Computed values

AuCo2Sn (P-6m2), opposite spins on successive (10-10) layers
functional: PBE
net magnetic moment: 0.00 μB/atom

B1 ErSb
functional: r²SCAN
density of states within about 0.2 eV of the Fermi level: 3.616 states/eV per atom
mean Fermi velocity: 0.619 10⁵ m/s
spin polarisation near the Fermi level: -94.08 %
largest spin moment on one atom: 2.685 μB
measured: ordered moment 7 μB (powder, for Er, neutron diffraction)

SnGe6Si (R3m), +1% biaxial strain parallel to (11-20)
functional: PBEsol
volume: 24.2 Å³/atom

CrSSe (P3m1), -4.5% biaxial strain parallel to (0001)
functional: rev-vdW-DF2
density of states within about 0.2 eV of the Fermi level: 0.721 states/eV per atom
mean Fermi velocity: 2.525 10⁵ m/s
spin polarisation near the Fermi level: 73.85 %
largest spin moment on one atom: 2.239 μB
energy relative to the unstrained cell: 33.71 meV/atom
mean in-plane stress, positive in tension: -6.335 GPa

GeScGa3Te7 (P3m1)
functional: rev-vdW-DF2
remark: doubtful: it includes the strain energy of another functional's geometry
formation energy: -0.36 eV/atom

ZrTiN2 (P2/m), +2.4% uniaxial strain along [001]
functional: PBEsol
calculated band gap: 0.00 eV

SnPtS2Se2 (P3m1), under +2.25% shear between [11-20] and [0001]
functional: SevenNet-l3i5+D3(BJ) (machine-learned potential)
energy relative to the unstrained cell: 0.712 meV/atom
shear stress: 0.488 GPa

GeBiSb3Te7 (P3m1)
functional: HSE06@PBE
remark: doubtful: the step to a band edge, which was taken from another method's bands, may not hold here
calculated smallest direct gap: 0.337 eV

TiTa3Co8 (P-4m2), -2% biaxial strain parallel to (001)
functional: EAM (force field)
energy relative to the unstrained cell: 8.204 meV/atom
mean in-plane stress, positive in tension: -5.169 GPa

FePTe3, 2D sheet, +4% in-plane uniaxial strain perpendicular to the shortest lattice vector
functional: PBEsol
electron affinity: 4.73 eV

zinc-blende AlSb
functional: PBE
shear modulus (Hill average): 28.74 GPa
Young's modulus (Hill average): 72.23 GPa
elastic constant C11: 76.44 GPa
elastic constant C12: 35.92 GPa
elastic constant C44: 36.33 GPa
measured: shear modulus 33 GPa (polycrystal, 298 K), Young's modulus 83 GPa (polycrystal, 298 K), C11 89.4 GPa (300 K), C12 44.27 GPa (single crystal, 300 K), C44 41.55 GPa (sphalerite, 300 K, ultrasonic wave propagation)

SbSe (Fm-3m)
functional: PBE
density of states within about 0.2 eV of the Fermi level: 0.722 states/eV per atom
mean Fermi velocity: 10.94 10⁵ m/s

SiO2 (P6222), -2.4% biaxial strain parallel to (0001)
functional: non-SCC DFTB (tight binding)
volume: 12.8 Å³/atom
measured: unstrained SiO2 (P6222): volume 13.23 Å³/atom (diffraction)

Y2In2AlN5 (R-3m)
functional: PBEsol
volume: 12.4 Å³/atom

LiBeAs (P4/nmm)
functional: PBE+D3(BJ)
calculated band gap: 0.99 eV

ScInGaAlO6 (R3), -1.5% biaxial strain in the (0001) plane
functional: PET-OMAD-S (machine-learned potential)
volume: 10.2 Å³/atom

In5Au2Sb7 (R3m)
functional: MACE-MPA-0 (machine-learned potential)
volume: 34.2 Å³/atom

InGa2AlO6 (R3)
functional: LDA
bulk modulus: 222 GPa

GeCrTe3, 2D sheet, +2% in-plane biaxial strain
functional: r²SCAN
ionization energy: 5.45 eV

Ge2ZrNbO6 (P4/mmm)
functional: SevenNet-0 (machine-learned potential)
lowest optical phonon at the zone centre (negative if imaginary): -340.6 cm⁻¹

Zn4InAlO7 (P63/mmc)
functional: SevenNet-0 (machine-learned potential)
shear modulus (Hill average): 46.59 GPa
Young's modulus (Hill average): 126.5 GPa
elastic constant C11: 208.2 GPa
elastic constant C12: 122.4 GPa
elastic constant C13: 106.0 GPa
elastic constant C33: 247.3 GPa

Cd4HgSe5 (P3m1), -1.2% biaxial strain parallel to (0001)
functional: CHGNet 0.3.0 (machine-learned potential)
volume: 29.9 Å³/atom

Al2NP (Cm)
functional: PBE
hole mass (harmonic mean over directions): 0.456 m_e

Pt6STe5 (Cm)
functional: PET-OMat-S (machine-learned potential)
volume: 23.0 Å³/atom

BiFeO2S (P4mm)
functional: PBE
remark: not the ground state
density: 6.464 g/cm³
mean distance to the nearest neighbour: 2.145 Å
lattice constant a: 3.843 Å
lattice constant c: 5.721 Å
mean distance from the Fe site to its 5 nearest neighbours: 2.085 Å

MgCoAsCl (P3m1)
functional: PBEsol
formation energy: -0.04 eV/atom

ScBiAlInO6 (R3)
functional: SevenNet-0 (machine-learned potential)
volume: 13.6 Å³/atom

Al4As3Sb (Cm)
functional: PBE
mean electron effective mass: 0.11 m_e

NaLaTi2O6 (P4/mmm), -1.6% uniaxial strain along [110]
functional: PBEsol
volume: 11.5 Å³/atom

Hf2ZrTaO8 (Pmm2), -1% biaxial strain in the (001) plane
functional: PBE
energy relative to the unstrained cell: 4.265 meV/atom
mean in-plane stress, positive in tension: -5.803 GPa

GeSb2Se2Te2, 2D sheet, uniaxially strained by +0.75% along a shortest lattice vector
functional: LAK
remark: doubtful
ionization energy: 5.70 eV

HfTiN2 (C2/m), C2/m order
functional: TPSS
density of states within about 0.4 eV of the Fermi level: 0.387 states/eV per atom